Computed values

InBi (P4/nmm) was studied in PET-OMat-S (machine-learned potential), where its atomic volume equals 31.4 A^3/atom. In experiments on it, the volume is 29.88 Å³/atom (diffraction).

Zr2TiHfO8 (P-1) (under biaxial strain of -1.5% in the (001) plane) was studied in MACE-MPA-0 (machine-learned potential), where its atomic volume equals 12.3 A^3/atom.

Within DFT-PBE, Al3InC3 (P-6m2) is found to have an atomic volume of 13.8 A^3/atom.

Within PBE+D3(BJ), Ge2CO2 (I-4m2) (under biaxial strain of -1% in the (001) plane) is found to have an atomic volume of 12.1 A^3/atom.

Within PBEsol+D3, selenium monosulfide (C2) (33% unlike-species pairs, C2 ordering) is found to have an atomic volume of 22.5 A^3/atom.

pyrochlore Lu2Hf2O7 (Fd-3m) was studied in SevenNet-0 (machine-learned potential), where its atomic volume equals 12.7 A^3/atom.

Sn3PO4F3 (R3) (under biaxial strain of -1% in the (0001) plane) was studied in DFT-PBE, where its atomic volume equals 18.5 A^3/atom. In experiments on unstrained Sn3PO4F3 (R3), the volume is 17.34 Å³/atom (diffraction).

Within CHGNet 0.3.0 (machine-learned potential), Ti3SrBa2O9 (Cmmm) (under 8 GPa pressure) is found to have an atomic volume of 12.3 A^3/atom.